Simulation summary

crystal & symmetry & case & measured & functional & remark & result \\
\hline
Ga5N2As3 & R3m & at 3 GPa & - & r2SCAN meta-GGA & - & unit cell dimension a 3.654 Å; lattice constant c 45.12 Å; density 5.743 g/cm³; mean distance to the closest neighbouring atom 2.152 Å \\
Cd2Hg2SSe2Te & C2 & - & - & r2SCAN meta-GGA & doubtful: the gap is so narrow that the bands may be inverted & hole effective mass (harmonic mean over directions) 0.086 m₀ \\
Hf3PtSe8 & P-3m1 & +0.8% biaxial strain in the (0001) plane & - & rVV10 & - & strain energy 1.344 meV atom⁻¹; mean biaxial stress (tension positive) 1.062 GPa \\
Ga2AlAs3 & Pmm2 & - & - & PET-OMAD-S (machine-learned potential) & - & direction-averaged lattice contribution to the thermal conductivity at 300 K 23.17 W/m-K; κl,avg (300 K, no isotope scattering) 23.44 W/m-K \\
Ti4BN3 & Pm-3m & - & - & PET-MAD-S 1.6 (machine-learned potential) & - & cell volume per atom 10.0 Å3/atom \\
zincblende ZnTe & - & - & thermal conductivity = 18 W/(m K) (300 K) & r2SCAN meta-GGA & - & direction-averaged lattice contribution to the thermal conductivity at 300 K 20.38 W/m-K; κl,avg (300 K, no isotope scattering) 21.35 W/m-K \\
post-aragonite SrCO3 & - & - & - & SevenNet-0 (machine-learned potential) & - & energy difference ΔE with respect to the R3m phase 75.49 meV atom⁻¹ \\
La3Cd2Sn2 & Immm & - & - & AM05 & - & enthalpy of formation -0.56 eV/atom \\